[HSE06+D3(BJ)] IO2F (iodyl fluoride) (Cc, #9), (010) in-plane biaxial strain of +3% (remark: doubtful: it relaxed to a cell whose proportions differ from the given one's by over 8%): volume = 16.2 Å³ per atom
[DFT (PBEsol)] CaSc2O4 (calcium scandate) (Fd-3m, #227): volume = 13.1 Å³ per atom [experiment: CaSc2O4 (Pnma): volume 11.80 Å³/atom (diffraction)]
[HSE03] ScAu4In (Cmmm, #65): volume = 18.5 Å³ per atom
[N12] HfAgZn4 (P4/mmm, #123): volume = 15.7 Å³ per atom
[hybrid DFT (HSE06)] HgMg3SeTe3 (P3m1, #156): volume = 32.2 Å³ per atom
[HSEsol] Pt3P2 (P-4m2): volume = 15.1 Å³ per atom
[hybrid DFT (HSE06)] C15 Be2Cu: volume = 9.0 Å³ per atom
[WC] BaGeS2 (Pm, #6): volume = 25.5 Å³ per atom
[hybrid DFT (HSE06)] BeCuAgGeS4 (I-4): volume = 18.6 Å³ per atom
[optB86b-vdW] AlPSiS (P3m1, #156): volume = 21.3 Å³ per atom
[DFT (r2SCAN)] KMg4As3 (P4/mmm): volume = 25.4 Å³ per atom
[DFT (PBEsol)] ordered Ga0.5Al0.5P (P-4m2, #115), external pressure of 1.5 GPa: volume = 20.0 Å³ per atom